First-principles data

crystal & space group & case & method & remark & result & measured \\
\hline
Sn$_{2}$(AsO$_{4}$)(PO$_{4}$)(OH)$_{2}$·2H$_{2}$O & P1, #1 & - & r2SCAN & - & calculated least direct gap 4.15 eV & - \\
WO$_{2}$ & P2$_{1}$, #4 & - & r²SCAN+U & - & net magnetic moment 0.00 μB per atom & - \\
Cu8SnS6 & Pmn21 & no spin & r2SCAN & - & formation energy -0.21 eV per atom & - \\
Co3Ga2B3 & Cmcm & - & r2SCAN & the magnetic order is undecided & net magnetic moment 0.00 μB per atom & - \\
C15 LaIr$_{2}$ & - & (111) face, slab: large & RPBE & - & adsorption energy of N by RPBE -0.77 eV; adsorption energy of O by RPBE -1.30 eV; adsorption energy of N less that of O by RPBE 0.53 eV & - \\
Sm2Ni2In & Cmmm & (010) surface & RPBE & - & adsorption energy of C by RPBE 2.47 eV & - \\
Ni$_{9}$Si$_{2}$As & P$\bar{3}$m1, #164 & - & r2SCAN & - & volume 10.7 Å³ per atom & - \\
InGeAsS & P6$_{3}$mc, #186 & - & the study of doping limits (r²SCAN+rVV10, against HSE06's band edges) & - & p-type doping limit above the valence-band top -0.36 eV; n-type doping limit below the conduction-band bottom 0.40 eV & - \\
V$_{4}$Au$_{2}$C$_{2}$N & P$\bar{3}$m1, #164 & - & r2SCAN & the magnetic order is undecided & largest atomic moment 0.34 μB; magnetisation 0.00 T; size of the spin polarisation at Fermi level 0.00 %; lead of parallel spins over the best other order -2 meV per magnetic atom & - \\
MgZnHf$_{2}$N$_{4}$ & R3m, #160 & - & r2SCAN & - & bulk modulus 191 GPa & - \\
KPb$_{5}$ScO$_{12}$ & Pnma, #62 & - & HSE06 & - & calculated band gap 1.70 eV & - \\
ScNiB$_{3}$ & R$\bar{3}$m, #166 & (0001) face & r2SCAN & - & adsorption energy of whole H2O in r2SCAN -0.41 eV & - \\
CaGaAlGe & P$\bar{3}$m1, #164 & - & r2SCAN & - & density 3.94 g/cm³; energy above competing phases 17 meV/atom; cohesive energy 3.61 eV/atom; states at Fermi level 0.17 per eV per atom & - \\
CsRbInGaO4 & I-4 & - & HSE06 & - & calculated band gap 3.92 eV & - \\
AgMg3GaTe5 & C222 & - & r²SCAN+rVV10 & - & calculated band gap 1.34 eV & - \\
Na$_{3}$LiMg$_{2}$Zn$_{2}$F$_{12}$ & I4$_{1}$/acd, #142 & - & HSE06 & - & calculated band gap 7.26 eV & - \\
Ni8CrNb15O48 & P1 & - & r²SCAN+U & - & formation energy -2.58 eV per atom & - \\
Ti$_{6}$Re$_{2}$Os$_{3}$Hg$_{5}$ & P4/mmm, #123 & - & r²SCAN+rVV10 & - & mean surface energy of the equilibrium shape 1.09 J/m²; share of the equilibrium shape on its main form of face 66 %; flatness of the equilibrium shape 3.78; elongation of the equilibrium shape 1; sphericity of the equilibrium shape 0.69; formation energy of a 5 nm particle -0.204 eV per atom & - \\
Sc$_{2}$Hf$_{2}$ZrN$_{5}$ & I4/mmm, #139 & (001) face & r2SCAN & - & work function 1.80 eV & - \\
MgTaN2 & P63/mmc & - & r2SCAN & - & bulk modulus 241 GPa & - \\
OsAs$_{2}$Se & P2$_{1}$/c, #14 & - & r2SCAN & - & density 8.81 g/cm³; energy above competing phases -12 meV/atom; cohesive energy 4.37 eV/atom & - \\
BiReO$_{4}$ & Cmcm, #63 & - & r2SCAN & - & formation energy -1.58 eV per atom & - \\
CsCl-type MgAu & - & (111) face & r2SCAN & - & surface energy 1.06 J/m² & - \\
Sc$_{6}$Ni$_{14}$PtSi$_{7}$ & R3m, #160 & - & r2SCAN & - & formation energy -0.76 eV per atom & - \\
Ba$_{5}$Sb$_{4}$Te$_{3}$ & P$\bar{3}$m1, #164 & - & PBEsol & - & net magnetic moment 0.00 μB per atom & - \\
bcc V & - & (310) face & r2SCAN & - & surface energy 2.69 J/m² & V (bcc, Im-3m): mean surface energy = 2.5 J/m² \\
Ni$_{10}$O$_{9}$ & R$\bar{3}$m, #166 & - & r2SCAN & - & largest atomic moment 1.57 μB; magnetisation 0.00 T; lead of parallel spins over the best other order -183 meV per magnetic atom & - \\
KAcO$_{2}$ & R$\bar{3}$m, #166 & - & an estimate of Ce³⁺'s light (PBEsol ΔSCF and a learned potential's force constants) & - & estimated Stokes shift of Ce³⁺ 0.27 eV; estimated width of each of Ce³⁺'s two emission bands at 300 K 215 meV & - \\
KAcSiO$_{4}$ & Pnma, #62 & (111) face & r2SCAN & - & surface energy 0.93 J/m² & - \\
Mg$_{3}$Ga$_{2}$Te$_{4}$O$_{18}$ & P321, #150 & (0001) face & r2SCAN & - & surface energy 1.07 J/m² & - \\
Zr$_{5}$TaC$_{6}$ & C2/c, #15 & - & r2SCAN & - & bulk modulus 248 GPa & - \\
Ti$_{5}$AlSn$_{3}$ & P6$_{3}$/mcm, #193 & - & r2SCAN & - & formation energy -0.43 eV per atom & - \\